Computed values

Calculations on 3R-MoSe2 with r2SCAN+D3(BJ) (remark: without LO-TO splitting) yield a highest phonon wavenumber at q = 0 (without LO–TO splitting) of 354 cm⁻¹. In experiments on MoSe2 (bilayer, P63/mmc), the highest zone-centre phonon is 354 cm⁻¹ (few layers, 2 layers, 4 K, near-resonant Raman).